Simulation summary

DFT (r2SCAN) gives orthorhombic ordered HgS₀.₇₅Te₀.₂₅ [Pmn2₁, #31] a density of 7.520 g/cm³, a mean distance to the nearest neighbour of 2.604 Å, a lattice constant a of 8.600 Å, a lattice constant b of 7.463 Å, a lattice constant c of 7.061 Å and a mean distance from Te to its 4 nearest neighbours of 2.818 Å.
DFT (r2SCAN) gives hexagonal Ta₃W₃SiGe₂ [P6̄, #174] a density of 14.81 g/cm³, a mean distance to the nearest neighbour of 2.573 Å, a lattice constant a of 7.006 Å, a lattice constant c of 3.343 Å, a mean distance from Si to its 6 nearest neighbours of 2.620 Å and a mean distance from Ge to its 6 nearest neighbours of 2.600 Å.
DFT (r2SCAN) gives orthorhombic W₂Ru₄IrPt [Amm2, #38] a density of 16.90 g/cm³, a mean distance to the nearest neighbour of 2.680 Å, a lattice constant a of 4.371 Å, a lattice constant b of 5.518 Å, a lattice constant c of 9.444 Å and a mean distance from Ir to its 12 nearest neighbours of 2.727 Å.
hybrid DFT (HSE06) gives Pb2Bi2AsPO10 [P1] a density of 7.022 g/cm³, a mean distance to the nearest neighbour of 1.830 Å, a lattice constant a of 6.061 Å, a lattice constant b of 7.082 Å, a lattice constant c of 7.080 Å and a mean distance from P to its 4 nearest neighbours of 1.545 Å.
DFT (r2SCAN) gives Ba4HfSn2RuO12 [R-3m] a density of 7.024 g/cm³, a mean distance to the nearest neighbour of 2.189 Å, a lattice constant a of 5.905 Å, a lattice constant c of 29.55 Å, a mean distance from Ru to its 6 nearest neighbours of 2.016 Å and a mean distance from Sn to its 6 nearest neighbours of 2.075 Å.
DFT (r2SCAN) gives monoclinic GaNbO₄ (gallium niobate) [P2/c, #13] a density of 5.894 g/cm³, a mean distance to the nearest neighbour of 1.920 Å, a lattice constant a of 4.617 Å, a lattice constant b of 5.581 Å, a lattice constant c of 4.957 Å and a β of the conventional cell of 90.86 °.
hybrid DFT (HSE06) predicts that monoclinic Sc₂TlInSe₄ [P2/m, #10] has a density of 5.800 g/cm³, a mean distance to the nearest neighbour of 2.862 Å, a mean distance from In to its 6 nearest neighbours of 3.269 Å and a mean distance from Tl to its 6 nearest neighbours of 3.276 Å.
DFT (r2SCAN) gives monoclinic ordered Cu₂HfSe₂.₅S₀.₅ [Pm, #6] a density of 6.842 g/cm³, a mean distance to the nearest neighbour of 2.397 Å, a lattice constant a of 6.391 Å, a lattice constant b of 3.786 Å, a lattice constant c of 10.42 Å and a β of the conventional cell of 91.77 °.
hybrid DFT (HSE06) gives Cd4MgHgZn2Te8 [Imm2] a density of 5.665 g/cm³, a mean distance to the nearest neighbour of 2.745 Å, a lattice constant a of 9.092 Å, a lattice constant b of 9.119 Å, a lattice constant c of 12.91 Å and a mean distance from Hg to its 4 nearest neighbours of 2.822 Å.
DFT (r2SCAN) gives cubic Hf₄Zr₄Ir₄CoNi₃ [P4̄3m, #215] a density of 12.73 g/cm³, a mean distance to the nearest neighbour of 2.801 Å, a lattice constant a of 6.477 Å, a mean distance from Co to its 8 nearest neighbours of 2.812 Å and a mean distance from Ni to its 8 nearest neighbours of 2.802 Å.
DFT (PBEsol) predicts that triclinic BaAg₂VSeS₃ [P1, #1] has a density of 5.197 g/cm³, a mean distance to the nearest neighbour of 2.407 Å, a lattice constant a of 6.173 Å, a lattice constant b of 6.283 Å, a lattice constant c of 6.284 Å and a mean distance from S to its 3 nearest neighbours of 2.486 Å.
DFT (PBEsol) gives monoclinic PbSi₈C [Cm, #8] a density of 3.788 g/cm³ and a mean distance from Pb to its 4 nearest neighbours of 2.583 Å.
hybrid DFT (HSE06) predicts that InGaAl4P2Sb4 [Cm] has a density of 4.330 g/cm³, a mean distance to the nearest neighbour of 2.487 Å, a lattice constant a of 7.342 Å, a lattice constant b of 12.68 Å, a lattice constant c of 7.342 Å and a β of the conventional cell of 109.2 °.
DFT (r2SCAN) gives Y3ScGeBiTe2 [Pm] a density of 6.247 g/cm³, a mean distance to the nearest neighbour of 2.934 Å, a lattice constant a of 7.456 Å, a lattice constant b of 4.286 Å, a lattice constant c of 7.457 Å and a β of the conventional cell of 108.8 °.
hybrid DFT (HSE06) gives monoclinic ordered Ba₀.₅Ca₁.₅AuO₂Cl [Pm, #6] a density of 5.258 g/cm³, a mean distance to the nearest neighbour of 2.271 Å, a lattice constant a of 6.782 Å, a lattice constant b of 3.873 Å, a lattice constant c of 9.715 Å and a β of the conventional cell of 103.3 °.
DFT (PBEsol) gives monoclinic PdPt₄Te [Cm, #8] a density of 17.38 g/cm³, a mean distance to the nearest neighbour of 2.716 Å, a lattice constant a of 8.394 Å, a lattice constant b of 4.763 Å, a lattice constant c of 5.568 Å and a β of the conventional cell of 119.4 °.
DFT (r2SCAN) predicts that Y8Ni4Al3Ga [I4/mmm] has a density of 5.349 g/cm³, a mean distance to the nearest neighbour of 2.949 Å, a lattice constant a of 6.899 Å, a lattice constant c of 14.31 Å, a mean distance from Ga to its 14 nearest neighbours of 3.289 Å and a mean distance from Al to its 14 nearest neighbours of 3.276 Å.
DFT (PBEsol) gives Cr4Al5 [I4/mmm] a density of 4.762 g/cm³, a mean distance to the nearest neighbour of 2.528 Å, a lattice constant a of 7.910 Å, a lattice constant c of 3.823 Å and a mean distance from Cr to its 12 nearest neighbours of 2.627 Å.
DFT (r2SCAN) gives monoclinic Cd₂Zn₃HgS₃Se₃ [Cm, #8] a density of 5.491 g/cm³, a mean distance to the nearest neighbour of 2.436 Å, a lattice constant a of 17.94 Å, a lattice constant b of 4.053 Å, a lattice constant c of 8.156 Å and a β of the conventional cell of 103.2 °.
DFT (r2SCAN) predicts that orthorhombic VCr₂C₂ [Cmc2₁, #36] has a density of 6.494 g/cm³, a mean distance to the nearest neighbour of 1.968 Å, a lattice constant a of 2.862 Å, a lattice constant b of 9.317 Å, a lattice constant c of 6.864 Å and a mean distance from Cr to its 4 nearest neighbours of 2.015 Å.
DFT (r2SCAN) predicts that rhombohedral Ca₂LaAg₂Al₇ [R3̄m, #166] has a density of 4.217 g/cm³, a mean distance to the nearest neighbour of 2.852 Å, a lattice constant a of 5.632 Å, a lattice constant c of 26.82 Å, a mean distance from Ca to its 16 nearest neighbours of 3.354 Å and a mean distance from La to its 16 nearest neighbours of 3.458 Å.
DFT (PBEsol) gives rhombohedral ordered Mg₀.₅Zn₁.₅Pt₃Si [R3m, #160] a density of 13.03 g/cm³, a mean distance to the nearest neighbour of 2.500 Å, a lattice constant a of 5.390 Å, a lattice constant c of 22.00 Å, a mean distance from Mg to its 16 nearest neighbours of 3.033 Å and a mean distance from Zn to its 16 nearest neighbours of 3.021 Å.
Measurements on CdAs2 (I4122) find a density of 5.86 g/cm³ (293 K). hybrid DFT (HSE06) predicts that orthorhombic CdAs₂ (cadmium diarsenide) [Pna2₁, #33] has a density of 5.272 g/cm³, a mean distance to the nearest neighbour of 2.483 Å, a lattice constant a of 10.38 Å, a lattice constant b of 5.704 Å, a lattice constant c of 5.579 Å and a mean distance from As to its 2 nearest neighbours of 2.420 Å.
DFT (PBEsol) gives NaLiAu2Br4 [P2/m] a density of 5.241 g/cm³, a mean distance to the nearest neighbour of 2.505 Å, a mean distance from Li to its 6 nearest neighbours of 2.728 Å and a mean distance from Na to its 6 nearest neighbours of 2.910 Å.
rev-vdW-DF2 gives InSb2Te2Se2 [P2/m] a density of 6.258 g/cm³, a mean distance to the nearest neighbour of 2.918 Å, a lattice constant a of 7.245 Å, a lattice constant b of 4.234 Å, a lattice constant c of 13.61 Å and a β of the conventional cell of 101.2 °.
DFT (r2SCAN) predicts that orthorhombic ordered MoAs₀.₅P₀.₅ [Pmc2₁, #26] has a density of 8.018 g/cm³, a mean distance to the nearest neighbour of 2.482 Å, a lattice constant a of 3.318 Å, a lattice constant b of 6.331 Å, a lattice constant c of 5.873 Å and a mean distance from As to its 8 nearest neighbours of 2.646 Å.
In the lab, AgGaSe2 (I-42d) shows a density of 5.76 g/cm³. In the lab, AgGaSe2 (Pna21) shows a = 6.824, b = 8.346, c = 6.669 Å (nanostructure, powder XRD, on the paper's own axes). hybrid DFT (HSE06) predicts that orthorhombic AGSe has a density of 5.525 g/cm³, a mean distance to the nearest neighbour of 2.474 Å, a lattice constant a of 7.021 Å, a lattice constant b of 8.444 Å, a lattice constant c of 6.805 Å and a mean distance from Ga to its 4 nearest neighbours of 2.426 Å.
DFT (r2SCAN) predicts that cubic NiRh₃Al₈ [Pm3̄m, #221] has a density of 5.013 g/cm³, a mean distance to the nearest neighbour of 2.473 Å, a lattice constant a of 5.781 Å, a mean distance from Rh to its 8 nearest neighbours of 2.519 Å and a mean distance from Ni to its 8 nearest neighbours of 2.458 Å.
DFT (r2SCAN) gives monoclinic ordered Si₄Sn₀.₅Ge₀.₅C₃ [Pm, #6] a density of 3.977 g/cm³, a mean distance to the nearest neighbour of 1.961 Å, a lattice constant a of 6.790 Å, a lattice constant b of 3.168 Å, a lattice constant c of 9.995 Å and a β of the conventional cell of 108.6 °.
DFT (r2SCAN) gives Ti8Si2C3N [Cm] a density of 4.630 g/cm³, a mean distance to the nearest neighbour of 2.171 Å, a lattice constant a of 10.33 Å, a lattice constant b of 3.134 Å, a lattice constant c of 10.84 Å and a β of the conventional cell of 90.09 °.
DFT (PBEsol) gives Na4SeS3 [P3m1] a density of 2.482 g/cm³, a mean distance to the nearest neighbour of 2.558 Å, a lattice constant a of 4.506 Å, a lattice constant c of 10.16 Å, a mean distance from Se to its nearest neighbour of 2.312 Å and a mean distance from S to its nearest neighbour of 2.209 Å.
DFT (PBEsol) predicts that orthorhombic Ca₃Mn₂CoRu₃P₆ [F222, #22] has a density of 5.758 g/cm³, a mean distance to the nearest neighbour of 2.413 Å, a lattice constant a of 5.568 Å, a lattice constant b of 9.657 Å, a lattice constant c of 16.69 Å and a mean distance from Mn to its 4 nearest neighbours of 2.252 Å.